DFT results

According to PET-OMat-S (machine-learned potential), In3 Pd4 Sb1 Sn2 [P3m1, no. 156] has a formation energy from the elements of -0.40 eV atom⁻¹.
According to rev-vdW-DF2, TeF6 [Im-3m] (at 6 GPa) has an average volume per atom of 14.7 Å3/atom.
At the LAK level, Hf3Ir2PdGaAl2 [Amm2] shows a density of states within about 0.2 eV of the Fermi energy of 0.194 states/eV per atom.
At the DFT (PBEsol) level, Ni3 Pt5 Si4 [C2, no. 5] shows a formation energy from the elements of -0.63 eV atom⁻¹.
According to DFT (PBEsol), O3 Ru1 Sb1 [Pm-3m, no. 221] (remark: doubtful) has a R(589 nm) of 56.55 %, a RI at 589 nm of 1.561 and an optical extinction coefficient at a wavelength of 589 nm of 2.795.
According to MACE-MPA-0 (machine-learned potential), Co1 Ni2 Si3 Ta3 [P3m1, no. 156] has an elastic stiffness c44 of 71.99 GPa, a ν_H of 0.361, a polycrystalline longitudinal sound velocity of 5.258 km s⁻¹, a transverse acoustic velocity v_T in polycrystalline form of 2.449 km s⁻¹ and a Debye characteristic temperature from elastic data of 332.0 K.
According to DFT (PBEsol), Au3 Co1 In3 Ni3 [P3m1, no. 156] has a formation energy from the elements of -0.04 eV atom⁻¹.
At the DFT (r2SCAN) level, Hf1 O4 Sn1 [P4/nmm, no. 129] shows an effective mass of electrons of 0.26 m_0.
At the LAK level, O1 Sb1 Te1 [I4/mmm, no. 139] shows a formation energy from the elements of -0.54 eV atom⁻¹.
At the revTPSS level, Li2 O6 Si1 W1 [R-3, no. 148] (R-3 order with 100% unlike pairs) (remark: doubtful: it includes the strain energy of another functional's geometry) shows an E − E(R3 ordering) of 3.675 meV per atom.
At the DFT (LDA) level, Ca1 Pb3 [Pm-3m, no. 221] (-3% biaxial strain in the (001) plane) shows a strain energy E_s of 9.749 meV per atom and a mean in-plane stress σ_∥ (positive = tensile) of -1.879 GPa.
According to DFT (r2SCAN), Al1 Au10 Ga1 Sr2 [P-4m2, no. 115] (-2% uniaxial strain along [001]) has a mean strain normal to the load axis of 0.688 %.
According to DFT (r2SCAN), Co4 Nb5 W1 [P4/mmm, no. 123] has a crystallographic density D_x of 10.05 g/cm3, an average nearest-neighbor distance ⟨d_NN⟩ of 2.662 angstrom, an a of 3.202 angstrom, a cell parameter along the c axis of 14.25 angstrom and a Nb-site bond distance averaged over the first neighbor shell of 2.830 angstrom.
According to DD-r2SCANH, C56H62Ge2 [P-1, no. 2] has a calculated minimum direct energy gap of 2.697 eV.
At the HSE12 level, Ag2 Rb1 Te2 Tl1 [P-3m1, no. 164] (P-3m1 order with 25% unlike pairs) shows a calculated E_gap of 1.39 eV.
According to PET-OMat-S (machine-learned potential), Co7 Fe1 [Pmmm, no. 47] has a G_VRH of 86.61 GPa, a Hill Young's modulus E_H of 222.6 GPa, a relative energy vs. the Fm-3m polymorph of 5.26 meV per atom, a ν_H of 0.285, a polycrystalline longitudinal sound velocity of 5.704 km s⁻¹ and a transverse acoustic velocity v_T in polycrystalline form of 3.127 km s⁻¹.
At the DFT (PBEsol) level, Al4 As4 Ga1 N1 [Imm2, no. 44] shows an average volume per atom of 20.0 Å3/atom.
At the hybrid DFT (HSE06) level, Fe1 K1 Se2 [C2/c, no. 15] (+1.5% biaxial strain in the (001) plane, other dimensions held) (remark: doubtful: the k-points may have missed a band edge, or a crossing of bands) shows a calculated E_gap of 2.08 eV.
At the WC level, Ag1 Cr1 Zr2 [P4/mmm, no. 123] shows a density of states within about 0.2 eV of the Fermi energy of 1.052 states/eV per atom and a Fermi-surface average of v_F of 2.976 10⁵ m/s.
According to MACE-MPA-0 (machine-learned potential), Cd1 Hg2 Mg1 S4 [P3m1, no. 156] has an elastic stiffness c44 of 13.40 GPa, a ν_H of 0.363, a polycrystalline longitudinal sound velocity of 3.643 km s⁻¹, a transverse acoustic velocity v_T in polycrystalline form of 1.688 km s⁻¹ and a Debye characteristic temperature from elastic data of 191.4 K.
At the SG4 level, ytterbium oxysulfide [P-3m1, no. 164] (at 3 GPa) shows an average volume per atom of 14.7 Å3/atom.
According to hybrid DFT (HSE06), Br2 I1 Na1 [R-3m, no. 166] has a calculated E_gap of 2.35 eV.
At the r2SCAN+rVV10 level, Mo1 Se1 Te1 [C2/m, no. 12] (remark: without LO-TO splitting) shows a top zone-centre optical mode of 284 cm-1.
According to hybrid DFT (HSE06), InYAl2N4 [P3m1] (-3% biaxial strain in the (0001) plane) has a calculated E_gap of 2.38 eV.
At the DFT (r2SCAN) level, beta-molybdenum monoboride [Cmcm, no. 63] (+1.6% uniaxial strain along [010]) shows an average volume per atom of 10.4 Å3/atom. Measurements on unstrained MoB (I41/amd) find a volume of 10.23 Å³/atom (diffraction).
According to hybrid DFT (HSE06), Co1 Mn2 Ni2 Pd1 [P4/mmm, no. 123] (at 4 GPa) (remark: doubtful: the cell isn't fully relaxed) has a total magnetic moment per atom of 2.11 μB per atom.
At the PET-OMat-S (machine-learned potential) level, Pt1 Ru5 W2 [Amm2, no. 38] shows a formation energy from the elements of -0.16 eV atom⁻¹.
According to hybrid DFT (HSE06), As5 B4 Sc1 [I-4, no. 82] has a calculated E_gap of 1.79 eV.
At the DFT (PBEsol) level, Cu2 Lu1 Mg1 [Amm2, no. 38] shows a density of states within about 0.2 eV of the Fermi energy of 0.579 states/eV per atom, a Fermi-surface average of v_F of 4.867 10⁵ m/s, a G_VRH of 30.12 GPa, a Hill Young's modulus E_H of 79.63 GPa, a relative energy vs. the Fm-3m polymorph of 23.47 meV per atom and a ν_H of 0.322.
At the HSE06+D3 level, C14H10N4O4 [P-1, no. 2] (at 0.5 GPa) shows a first-shell H bond distance (max.) of 1.082 angstrom and a relative volume variation of -3.990 %.
According to hybrid DFT (HSE06), P1 S4 Sb1 Te2 [P1, no. 1] (on the lattice of AsPTe2S4) has a calculated minimum direct energy gap of 1.405 eV.
At the MACE-MPA-0 (machine-learned potential) level, As1 Ta1 Te1 [P4/nmm, no. 129] (remark: without LO-TO splitting) shows a top zone-centre optical mode of 222 cm-1.